Simulation summary

GeBiSbTe4 (C2/m) by HSE06@PBE → calculated band gap 0.74 eV; vs observed: GeBiSbTe4 (trigonal, R-3m): band gap = 0.2 eV
tetragonal Fe₄CoGa (P4/mmm), (110) surface plane, 8.1 Å thin film by PBEsol → surface energy 2.23 J m⁻²
monoclinic SrGeP₂O₈ (C2/c), neutral H interstitial defect, 48-atom supercell, referenced to the pure elements by MS-B86bl (remark: doubtful: it includes the strain energy of another functional's geometry) → formation enthalpy 2.38 eV
hexagonal Fe (P6/mmm) by MACE-MPA-0 (machine-learned potential) → V/N 11.8 Å3/atom; vs observed: Fe (Im-3m): volume = 11.64 Å³/atom (10 K, diffraction)
trigonal BaRhBiO₆ (P312) by vdW-DF2 → largest on-site spin moment 0.938 Bohr magnetons
monoclinic InAlS₃ (C2/m), freestanding sheet, number of layers: 1 by HSE06+D3 → calculated band gap 2.84 eV
CaMgS2O8 (P-3m1) by r2SCAN → elastic stiffness coefficient c44 44.44 GPa, VRH Poisson's ratio 0.281, longitudinal wave velocity of the polycrystalline aggregate 7.002 km/s, polycrystalline shear wave velocity 3.865 km/s, elastic-constant Debye temperature TD 556.0 K
CoPt2Ni3 (Cm) by r2SCAN+rVV10 → net magnetization 0.84 Bohr magnetons per atom
monoclinic Al₅GaNP₃As₂ (Pm) by r2SCAN → directionally averaged hole effective mass (harmonic mean) 0.303 m_e, mixing enthalpy with respect to Pm Ga₆NP₃As₂ and Pm Al₆NP₃As₂ 16.80 meV per atom
tetragonal Zr₆AuAg (I4/mmm), neutral Au monovacancy, 32-atom supercell, referenced to the pure elements by PET-OMAD-S (machine-learned potential) → formation enthalpy 2.29 eV
orthorhombic La₂SnSe₅ (Pbam), (100) surface plane, 8.1 Å thin film by r2SCAN → ionisation energy 6.09 eV
rhombohedral TiMo₅Al₂ (R3̄m), neutral Mo monovacancy (next to 4 Al, 9 Mo and 1 Ti), 32-atom simulation cell by r2SCAN → electronic DOS in a window of about ±0.4 eV centered on the Fermi energy 0.775 states/eV per atom